Calculated properties

At the r2SCAN+rVV10 level, Pt$_3$TeS$_2$Se$_3$ in P3m1 (remark: doubtful: it includes the strain energy of another functional's geometry) shows a formation energy of -0.43 eV/atom.

At the LDA level, tetragonal Pt$_2$Si shows a volume of 14.0 Å³/atom. In the lab, it shows a volume of 15.49 Å³/atom (diffraction).

At the LMBJ level, ordered Mg$_{0.6}$Zn$_{0.4}$O in R$\bar{3}$m (pressure: 2 GPa) shows a calculated band gap of 5.08 eV.

At the SG4 level, Sr$_3$PBr$_3$ in Pm$\bar{3}$m shows an electron effective mass of 0.39 m_e.